Calculated properties

The (1 1 0) surface of LaInSb₂ (space group P2₁/m, No. 11) was studied in r2SCAN+rVV10, where its γ_surf equals 0.8 J/m2.
InBi₂ (space group P3̄m1, No. 164) was studied in r2SCAN+rVV10, where its modulus of elasticity in shear equals 17.2 GPa and its elastic modulus (E) equals 46 GPa.
Within r2SCAN, Be₄WO₇ (space group F4̄3m, No. 216) is found to have a bulk modulus B of 214 GPa.
Cd₁₁Ge₂Te₁₁ (space group Pmm2, No. 25) was studied in r2SCAN+rVV10, where its calculated EP at the smallest direct gap equals 1.31 eV.
ScRu₃B (space group Pm3̄m, No. 221) was studied in r2SCAN, where its bulk modulus B equals 224 GPa.
Bi₃Mn₄InO₁₄ (space group R32, No. 155) was studied in r2SCAN+U, where its mean atomic volume equals 12 Å3/atom.
Within r2SCAN+U, BaCu₆O₄ (space group I4₁22, No. 98) is found to have a magnetization M of 0.0 μB per atom.
Within r2SCAN+U, BiVO4 (space group P21/c) is found to have a bulk modulus B of 46 GPa. Measurements on BiVO4 (C2/c) find a bulk modulus of 150 GPa.
Within PBEsol, the (2 2 1) surface of Nb₆AlSn (space group Pm3̄, No. 200) is found to have a γ_surf of 2.2 J/m2.
TlCu3S2 (space group P21/c) was studied in phonons at Γ and the response to a field (r2SCAN), where its static dielectric constant εs (AMSET input) equals 30.1 and its effective polar phonon energy equals 12 meV.
Within PBEsol+DMFT at 600 K with U = 9 eV and no U on the anions, paramagnetic, at long wavelengths, ferrous oxide (space group I4̄m2, No. 119) (u: 9.0, double counting: following, bands: pbesol, kelvin: 600, wavelength: 633) is found to have a DMFT refractive index n in the long-wavelength limit of 1.99. In the lab, FeO (cubic, Fm-3m) shows a refractive index of 2.32 (at 589 nm, 298 K).
Within PBEsol, hafnium mononitride (space group P6₃/mmc, No. 194) is found to have a mean atomic volume of 11 Å3/atom. In the lab, HfN (Fm-3m) shows a volume of 11.53 Å³/atom (diffraction).
The (10-14) surface of KYTe2 (space group R-3m) was studied in r2SCAN, where its ionization potential equals 4.8 eV.
CdInPS (space group R3m, No. 160) was studied in HSE06, where its calculated minimum direct energy gap equals 1.58 eV.
Within r2SCAN+rVV10, Cu11CoIn4S16 (space group P-4m2) is found to have a formation energy from the elements of -0.5 eV/atom.
Within r2SCAN+rVV10, Na₄CdP₂ (space group Cc, No. 9) is found to have a formation energy from the elements of -0.4 eV/atom.
praseodymium oxysulfide (space group I4/mmm, No. 139) was studied in r2SCAN+rVV10, where its modulus of elasticity in shear equals 20 GPa and its elastic modulus (E) equals 55 GPa.
LuS₂ (space group P2₁/c, No. 14) was studied in r2SCAN, where its D_calc equals 6.93 g/cm³, its energy above the lowest-energy combination of other phases equals 80 meV per atom and its cohesive energy per atom equals 5.27 eV/atom.
ilmenite-type calcium tin oxide was studied in HSE06, where its calculated band gap equals 4.8 eV. As measured, it has a band gap of 4.4 eV (powder, optical absorption).
Ti₅V₂O₁₃ (space group P1̄, No. 2) was studied in r2SCAN+U, where its bulk modulus B equals 208 GPa.
Within r2SCAN+rVV10, the (1 0 0) surface of alpha-tin(II) sulfide is found to have a γ_surf of 0.3 J/m2.
Within r2SCAN, BaCu₂Zn₉ (space group I4₁/amd, No. 141) is found to have a formation energy from the elements of -0.2 eV/atom.
hafnium dioxide (space group Pbcn, No. 60) was studied in r2SCAN, where its absolute ratio of negative- to positive-Grüneisen mode contributions to thermal expansion at 300 K, calculated with r²SCAN equals 24 % and its r2SCAN full-QHA average linear CTE at 300 K equals 2.5 10⁻⁶/K. As measured, HfO2 (monoclinic, P21/c) has a linear thermal expansion coefficient of 5.8 10⁻⁶/K (ceramic, mean up to the stated temperature).
CuAu-ordered Ga₀.₅Al₀.₅N was studied in DD-r2SCANH with spin-orbit coupling, where its smallest vertical gap relative to the band gap Eg, both from DD-r2SCANH equals 0.00 eV.